{"formula": "Ta3CN2(010) surface", "sg": "Amm2", "case": "13.8-Å-thick slab", "xc": "RPBE", "DOS near E_F (about ±0.2 eV) [states/eV per atom]": 0.365}
{"formula": "thallium arsenic selenide", "sg": "R3m", "case": "neutral Se antisite on the As site, 28-atom supercell, referenced to the pure elements", "xc": "PET-OMat-S (machine-learned potential)", "defect formation energy [eV]": 0.97}
{"formula": "CaMn5S6", "sg": "C2/m", "xc": "SevenNet-l3i5 (machine-learned potential)", "remark": "not the ground state", "volume per atom [Å³ per atom]": 18.3}
{"formula": "As2Se3", "sg": "C2/m", "case": "sheet, 4 layers", "xc": "r2SCAN+D4", "E_vac − E_VBM [eV]": 5.25}
{"formula": "CoNi2Si6", "sg": "Immm", "xc": "DFT-LDA", "remark": "doubtful: it includes the strain energy of another functional's geometry", "formation energy per atom [eV atom⁻¹]": -0.53}
{"formula": "MoP", "sg": "P-6m2", "case": "(11-20) surface, 6.5 Å film", "xc": "GGA-PBE", "⟨d_NN⟩ [Å]": 2.415, "film thickness (nucleus to nucleus) [Å]": 5.130, "shortest interatomic contact [Å]": 2.380}
{"formula": "chalcopyrite zinc germanium diarsenide", "case": "neutral vacant Zn site, supercell of 32 atoms", "xc": "GGA-PBE", "computed width of the largest electronic gap close to E_F [eV]": 0.297, "computed occupied-unoccupied gap [eV]": 0.000, "measured": "undoped ZnGeAs2 (chalcopyrite, I-42d): band gap = 1.16 eV"}
{"formula": "β-Ga2O3", "sg": "C2/m", "case": "(100) surface, 17.9 Å film", "xc": "DFT-LDA", "E_vac − E_VBM [eV]": 7.38}
{"formula": "ordered Mg0.875Zn0.125S", "sg": "Cmmm", "xc": "HSE", "computed width of the largest electronic gap close to E_F [eV]": 2.888, "computed occupied-unoccupied gap [eV]": 2.888}
{"formula": "NbMo(010) surface", "sg": "Cmmm", "case": "9.2-Å-thick slab", "xc": "SevenNet-0 (machine-learned potential)", "surface energy γ [J m-2]": 2.38}
{"formula": "cobalt(II,III) sulfide", "sg": "I4_1/amd", "case": "substitutional Zn impurity at the Co site (4-fold site), substitution level 1/12", "xc": "GGA-PBEsol", "DOS near E_F (about ±0.4 eV) [states/eV per atom]": 0.639, "total magnetic moment per cell [μ_B]": 0.005, "largest local magnetic moment (spin contribution) [μ_B]": 0.002}
{"formula": "Nb2CN(11-20) surface", "sg": "P3m1", "case": "4.9-Å-thick slab", "xc": "r²SCAN", "remark": "doubtful: it includes the strain energy of another functional's geometry", "surface energy γ [J m-2]": 1.46}
{"formula": "ordered Sn0.5Ge0.5", "sg": "Pmna", "xc": "DFT-LDA", "remark": "doubtful: it includes the strain energy of another functional's geometry", "formation energy per atom [eV atom⁻¹]": 0.06}
{"formula": "cubic Li3Bi", "sg": "Fm-3m", "case": "Ca substituting for Li (next to 4 Bi and 4 Li), 1 in 24", "xc": "PBE+D3(BJ)", "remark": "doubtful: it includes the strain energy of another functional's geometry", "energy of substitution [eV]": 0.85}
{"formula": "BaCu(10-10) surface", "sg": "P6_3/mmc", "case": "11.7-Å-thick slab", "xc": "DFT-LDA", "work function [eV]": 1.83, "measured": "BaCu (P63/mmc): work function = 2.5 eV"}
{"formula": "In2Te5", "sg": "Cmc21", "case": "sheet, 2 layers", "xc": "PBE+D3(BJ)", "⟨d_NN⟩ [Å]": 2.828, "thickness t measured between outermost atomic centres [Å]": 10.90, "mean interlayer distance [Å]": 6.689}
{"formula": "ordered W0.5Mo0.5S1.5Se0.5", "sg": "Pm", "case": "2D form, 2 ML", "xc": "PBE+D3(BJ)", "⟨d_NN⟩ [Å]": 2.422, "thickness t measured between outermost atomic centres [Å]": 9.433, "mean interlayer distance [Å]": 6.137}
{"formula": "boron nitride", "sg": "P-6m2", "case": "2D form, 2 ML", "xc": "DFT-LDA", "remark": "doubtful", "CBM depth below vacuum [eV]": 1.81, "measured": "BN (cubic, F-43m): electron affinity = -0.3 eV"}
{"formula": "Fe2Co(001) surface", "sg": "Fmmm", "case": "6.0-Å-thick slab", "xc": "PET-OMat-S (machine-learned potential)", "surface energy γ [J m-2]": 2.54}
{"formula": "B1 cerium monosulfide", "xc": "revPBE", "remark": "doubtful", "DOS near E_F (about ±0.2 eV) [states/eV per atom]": 2.107}
{"formula": "NaPt3B", "sg": "P6/mmm", "case": "neutral Na vacancy (14-fold site), 30-atom cell, from the pure elements", "xc": "PET-OMat-S (machine-learned potential)", "defect formation energy [eV]": 1.53}
{"formula": "ordered GaSe0.5S0.5", "sg": "R3m", "case": "2D form, 1-layer", "xc": "PET-OMAD-S+D3(BJ) (machine-learned potential)", "energy of cleavage [J m-2]": 0.46}
{"formula": "TaNSe", "sg": "P21/c", "xc": "DFT-LDA", "volume per atom [Å³ per atom]": 14.1}
{"formula": "TiMoN2", "case": "film, in (10-10) orientation,, approximately 7 Å thick, with C on the outermost N sites", "xc": "PW91", "work function [eV]": 4.45}
{"formula": "2H-CdI2", "sg": "P-3m1", "case": "sheet, 1 layer", "xc": "LAK", "remark": "doubtful: it includes the strain energy of another functional's geometry", "formation energy per atom [eV atom⁻¹]": -0.89}
{"formula": "Ni3Fe(100) surface", "sg": "I4/mmm", "case": "3.5-Å-thick slab", "xc": "PW91", "magnetic moment per atom [μB/atom]": 1.28}
{"formula": "CuIn4", "sg": "Ccce", "xc": "GGA-PBEsol", "formation energy per atom [eV atom⁻¹]": 0.00}
{"formula": "HfVSe4", "sg": "P21/c", "xc": "GGA-PBE", "DOS near E_F (about ±0.4 eV) [states/eV per atom]": 0.450, "spin polarisation in the vicinity of the Fermi level [%]": 70.98, "largest local magnetic moment (spin contribution) [μ_B]": 1.704}
{"formula": "ordered TiGe0.5Si1.5(001) surface", "sg": "P2/c", "case": "8.6-Å-thick slab", "xc": "GGA-PBEsol", "DOS near E_F (about ±0.2 eV) [states/eV per atom]": 0.698}
{"formula": "iron dichloride", "sg": "R-3m", "xc": "rev-vdW-DF2", "magnetic moment per atom [μB/atom]": 1.33, "measured": "saturation moment per atom = 1.467 μB (single crystal, in a saturating field, 4.2 K, saturation magnetisation above the metamagnetic transition)"}
{"formula": "TiMo", "case": "(010) film, about 12 Å thick ({110} on the underlying cubic axes), with Ta for the outermost Ti", "xc": "GGA-PBEsol", "DOS near E_F (about ±0.2 eV) [states/eV per atom]": 1.107}
{"formula": "PdPtTe2", "sg": "P2_1/m", "xc": "PET-OMat-S (machine-learned potential)", "volume per atom [Å³ per atom]": 23.8}